Calculated properties

Within r²SCAN+rVV10, CdSrLi2As2 in P-3m1, No. 164 is found to have a theoretical smallest direct band-gap energy E_g,dir of 1.11 eV.

Interstitial He in Sc6Os6Ga16Al in Fm-3m was studied in DFT-r2SCAN, where its binding energy for single-He insertion equals -0.46 eV, its ΔV_rel(He_i) equals 5.6 Å³ and its He-induced change in net cell magnetic moment (one atom added) equals 0.00 μB.

Within DFT-r2SCAN, ThTeSe in Pnma, No. 62 is found to have a net magnetization of 0.00 μB per atom.

Within r²SCAN+rVV10, MnAgF9 in P-3, No. 147 (remark: the magnetic order is undecided) is found to have a highest magnetic moment on any atom of 2.18 μB, a spontaneous magnetization of 0.26 T and an energetic preference for ferromagnetism over the lowest-lying alternative ordering of 0.1 meV per magnetic atom.

GaSiS in R-3m was studied in optB86b-vdW, where its net magnetization equals 0.00 μB per atom.

Ta4Mg9Li10O24 in P1, No. 1 was studied in DFT-HSE06, where its theoretical smallest direct band-gap energy E_g,dir equals 5.88 eV.

TaS2 in P63mc, No. 186 was studied in optB86b-vdW, where its formation energy per atom equals -1.11 eV/atom. Experimentally, TaS2 (P63/mmc) has a formation enthalpy of -354 kJ/mol, or -1.223 eV/atom (powder, Kubaschewski's thermochemical tables).

ScMn4N5 in I4/m, No. 87 was studied in DFT-r2SCAN, where its formation energy per atom equals -0.87 eV/atom.

Within HSE06 with spin-orbit coupling, VCuS3 in Pmn21, No. 31 is found to have a theoretical bandgap energy of 1.14 eV.

YPaO4 in Fd-3m was studied in DFT-r2SCAN, where its ρ equals 8.18 g/cm³, its energy relative to the most stable decomposition products equals 24 meV/atom and its cohesive energy equals 7.64 eV/atom.

Cu16Ta9Nb6WO48 in C2 was studied in DFT-r2SCAN, where its V/N equals 13.8 A^3/atom.

Cs2Au3Sb3 in C2 was studied in r²SCAN+rVV10, where its shear elastic modulus equals 10 GPa and its Young's modulus E equals 26 GPa.

Within DFT-r2SCAN, SnMo26 in Im-3m, No. 229 is found to have a formation energy per atom of 0.02 eV/atom.

Within r²SCAN+rVV10, RhTlTe2 in P63/mmc, No. 194 (no spin) is found to have a ρ of 8.87 g/cm³, a cohesive energy of 3.66 eV/atom and an electronic DOS g(E_F) of 0.482 per eV per atom.

Within DFT-HSE06, ZrAg2O3 in C2/m, No. 12 is found to have a theoretical smallest direct band-gap energy E_g,dir of 2.88 eV, a theoretical band gap in the presence of spin-orbit coupling of 2.80 eV, a ρ of 6.42 g/cm³ and an energy relative to the most stable decomposition products of 37 meV/atom.

As5H3S4 in P1, No. 1 was studied in a fit to the RPA's screening (on r²SCAN's bands), where its inverse range of the dielectric screening equals 1.16 Å⁻¹.

Within DFT-r2SCAN, filled skutterudite Fe4UP12 is found to have a ρ of 5.95 g/cm³, an energy relative to the most stable decomposition products of -38 meV/atom and a cohesive energy of 4.36 eV/atom.

Within DFT-r2SCAN, antiperovskite InSc3N is found to have a shear elastic modulus of 89 GPa and a Young's modulus E of 212 GPa.

Al4Mn in Im-3m, No. 229 was studied in DFT-r2SCAN, where its bulk modulus B equals 81 GPa.

The (010) surface of Sr2IrTaO6 in P21/c was studied in DFT-r2SCAN, where its surface formation energy equals 1.75 J/m^2.

Cu2B2O5 in P-1, No. 2 was studied in r²SCAN+U+rVV10, where its formation energy per atom equals -1.78 eV/atom.

VRuO2F6 in Amm2, No. 38 was studied in the single-layer tool (HSE06, on r²SCAN+rVV10's structure), where its E_g (HSE06, freestanding monolayer) equals 2.65 eV.

ordered In0.5Al0.5P in Pmn21, No. 31 was studied in DFT-HSE06, where its net magnetization equals 0.00 μB per atom.

Bi10Se3 in R-3m, No. 166 was studied in r²SCAN+rVV10, where its V/N equals 32.8 A^3/atom.